Computed values

antiperovskite Ca3SnO (Pm-3m) by DFT-HSE06 -> V/N 22.6 Å3/atom [expt.: volume 22.59 Å³/atom (diffraction)]
Ni2Fe2Co2Pd (No. 6) by SevenNet-l3i5 (machine-learned potential) -> V/N 12.0 Å3/atom